* anatase TiO2(110) slab, 6.7-Å-thick slab: HSE VBM depth below vacuum 7.50 eV [experiment: TiO2 (anatase, I41/amd): ionisation energy 7.3 eV (valence band maximum relative to vacuum)]
* Hf2TaNbC4 (space group P4/mmm): PET-MAD-S 1.6 (machine-learned potential) min. optical phonon freq. at Γ (imag. as negative) 93.63 1/cm
* In2GaAlO6 (space group P-6m2), neutral In self-interstitial, vs. pure elements, 30 atoms/cell: PBE+D3(BJ) (remark: doubtful: it includes the strain energy of another functional's geometry) E_f 7.00 eV
* K3BrI2(10-10) slab (space group P-3m1), 4.3-Å-thick slab: GGA-PBE nearest-neighbor distance averaged over all atoms 3.265 Å, film thickness (nucleus to nucleus) 3.955 Å, smallest interatomic separation 3.226 Å
* ordered WS0.5Se1.5 (space group P3m1), neutral Se vacancy (site 3 of 3), 24-site supercell: PBE+D3(BJ) mean radial displacement of the defect's first coordination shell (positive outward) -0.080 Å, largest displacement magnitude among host-lattice atoms 0.100 Å
* HfSnGe4Si2O16 (space group C2/m): GGA-PBEsol atomic volume 9.7 Å3/atom
* 1T-PtSSe, two-dimensional (2D) nanosheet, 4 monolayers: PBE+D3(BJ) energy of cleavage 0.75 J/m2
* ordered In0.5Ga0.5Se (space group P-3m1), two-dimensional (2D) nanosheet, 3 monolayers: r²SCAN+D4 theoretical minimum direct energy gap 1.282 eV
* B31 MnP(001) slab, 11.7-Å-thick slab: GGA-PBE mean density of states in a window of roughly ±0.2 eV centred on E_F 0.562 states/eV per atom, spin polarization ratio near the Fermi energy -35.81 %, highest spin magnetic moment among all atomic sites 2.195 μB
* ordered Sn0.5Si0.5O2 (space group P2): RPBE (remark: doubtful: it includes the strain energy of another functional's geometry) E_form -1.90 eV per atom
* GaAl4As3Sb2 (space group Cm), neutral Al interstitial, 30-atom cell, from the pure elements: r²SCAN E_f 3.02 eV
* 2H-SiC (space group P63mc), N substituting for C, substitution level 1/18: GGA-PBE (remark: doubtful: it includes the strain energy of another functional's geometry) substitution energy E_sub 0.55 eV
* InGaAl2P4(010) slab (space group Cm), 9.9-Å-thick slab: PET-MAD-S 1.6 (machine-learned potential) surface energy 0.87 J/m2
* TiCo2Al (space group P4/mmm): GGA-PBE E_form -0.54 eV per atom [experiment: TiCo2Al (Fm-3m): formation enthalpy -220 kJ/mol (powder, 298 K, high-temperature direct synthesis calorimetry)]
* TaMoN2 (space group P-3m1): GGA-PBE a-axis length 2.895 Å, c lattice constant 5.790 Å, ρ 12.05 g/cm³, nearest-neighbor distance averaged over all atoms 2.208 Å, smallest interatomic separation 2.205 Å
* SnGeSe2 (space group P21/m), sheet, 2 layers: LDA VBM depth below vacuum 4.94 eV
* Cu2FeGeS4 (space group Fmm2), In substituting for Fe, substitution level 1/4: rSCAN (remark: doubtful: it includes the strain energy of another functional's geometry) substitution energy E_sub 0.54 eV
* YScInN3, (010)-oriented film, around 7 Å in thickness, indices relative to the ordered structure's axes, outermost Y exchanged for Al: GGA-PBE EA 3.91 eV
* rhombohedral NaNbO3(11-20) slab (space group R3c), 8.2-Å-thick slab: PBE0@PBE theoretical energy gap 5.41 eV [experiment: bulk NaNbO3 (Pbcm): band gap 3.4 eV (approximate typical value)]
* ordered PbSe0.5Te0.5(001) slab (space group P-1), 14.5-Å-thick slab: GGA-PBEsol VBM depth below vacuum 4.13 eV
* HgZnSeTe (space group P3m1): GGA-PBEsol second-order elastic constant C44 15.19 GPa, Voigt-Reuss-Hill Poisson ratio ν_VRH 0.341, polycrystalline P-wave velocity 3.292 km s⁻¹, shear sound speed (polycrystalline) 1.618 km s⁻¹, θ_D from elastic constants 177.6 K
* wurtzite ZnO (space group P63mc), Cl substituting for O, 1 in 18: r²SCAN+D3(BJ)-ATM theoretical largest eigenvalue gap in the neighborhood of the Fermi level 1.247 eV, theoretical energy gap between occupied and unoccupied states 0.000 eV [experiment: undoped ZnO (P63mc): band gap 3.4 eV (298 K)]
* Te2GeO6 (space group P21/c): GGA-PBEsol theoretical minimum direct energy gap 3.772 eV
* LiAlS2(11-20) slab (space group P3m1), 9.4-Å-thick slab: HSE06@PBE EA 3.33 eV
* TiMoN2(10-10) slab (space group P-3m1), 7.4-Å-thick slab: GGA-PBEsol nearest-neighbor distance averaged over all atoms 2.068 Å, film thickness (nucleus to nucleus) 6.123 Å, smallest interatomic separation 1.982 Å
* ordered Mg0.5Zn0.5O (space group R-3m), N substituting for O, -3% biaxial strain in the (0001) plane (cubic {111}), 1 in 14 substituted: HSEsol theoretical largest eigenvalue gap in the neighborhood of the Fermi level 2.847 eV, theoretical energy gap between occupied and unoccupied states 1.078 eV, net spin magnetic moment per cell 1 μB, highest spin magnetic moment among all atomic sites 0.458 μB [experiment: Mg0.5Zn0.5O (alloy): band gap 4.5 eV (film)]
* gamma-InSe (space group R3m), S substituting for Se (site 1 of 2), 1 in 14: r²SCAN+rVV10 theoretical largest eigenvalue gap in the neighborhood of the Fermi level 0.826 eV, theoretical energy gap between occupied and unoccupied states 0.826 eV [experiment: undoped InSe (γ, R3m): band gap 1.29 eV]
* Ta2O5 (space group Pmmn): GGA-PBEsol a-axis length 3.838 Å, unit-cell parameter b 12.99 Å, c lattice constant 3.869 Å
* LiInO2 (space group I41/amd), Hg substituting for In, substitution level 1/8: GGA-PBE a-axis length 4.350 Å, c lattice constant 9.893 Å, mean dopant–neighbour distance over the 6 closest atoms 2.354 Å, volume change per atom 2.771 %
* AlSe (space group C2/m), sheet, 1 layer: LDA CBM effective mass 0.32 m0
* In8N7As (space group Cm), Zn substituting for In (site 8 of 8), 6.25% Zn doping: GGA-PBE a-axis length 25.12 Å, unit-cell parameter b 3.573 Å, c lattice constant 6.385 Å, mean dopant–neighbour distance over the 4 closest atoms 2.279 Å, volume change per atom -0.461 %
* Li3Sb (space group Fm-3m): TPSS (remark: doubtful: it includes the strain energy of another functional's geometry) E_form -0.68 eV per atom